## Cd1 Se1, film, in (10-10) orientation,, approximately 11 Å thick
hybrid DFT (HSE06) results
computed band gap: 2.08 eV

## arsenopyrite FeAsS, (010) surface, film thickness 14.0 Å
DFT (PBE) results
remark: doubtful: the gap is so narrow that the bands may be crossed or inverted
computed band gap: 0.04 eV
measured: bulk FeAsS (P21/c): band gap = 0.78 eV

## Se4 Sn1 Zr1 (C2/m), 2D slab, N = 4 layers
DFT (LDA) results
computed band gap: 0.00 eV

## Hf1 O4 Ti1 (P2/c)
GW (G0W0 from PBE) results
computed band gap: 4.51 eV
measured: Hf1 O4 Ti1 (orthorhombic, Pbcn): optical gap = 3.42 eV (film, annealed, indirect allowed transition, XPS Hf:Ti 0.38:0.62, optical absorption)

## Si3 Sn1 (R3m)
HSEsol results
computed band gap: 0.60 eV

## Co3 Fe1 (Pm-3m)
DFT (r2SCAN) results
computed band gap: 0.00 eV

## gamma-Mg2SiO4
HSE06@PBE results
computed band gap: 6.95 eV
measured: Mg2SiO4 (forsterite, Pnma): band gap = 8.7 eV (300 K, normal-incidence specular reflectance)

## corundum-type In2S3, (0001) surface, film thickness 11.9 Å
r²SCAN+rVV10 results
computed band gap: 1.23 eV
measured: bulk In2S3 (β, I41/amd): band gap = 2.0 eV (direct)

## Mo1 S4 W1 (C2/m), 2D slab, N = 4 layers
HSE06@PBE results
computed band gap: 1.49 eV
measured: Mo1 S4 W1 (alloy, P63/mmc): band gap = 2.2 eV (1 layer, 300 K, scanning tunnelling spectroscopy)

## C1 Si3 (P21/m)
DFT (LDA) results
computed band gap: 0.00 eV

## Cd2 Te3 Zn1 (Pm)
PBEsol+D3 results
computed band gap: 0.93 eV

## Ga1 In1 S2, 2D slab
HSE06@PBE results
computed band gap: 2.79 eV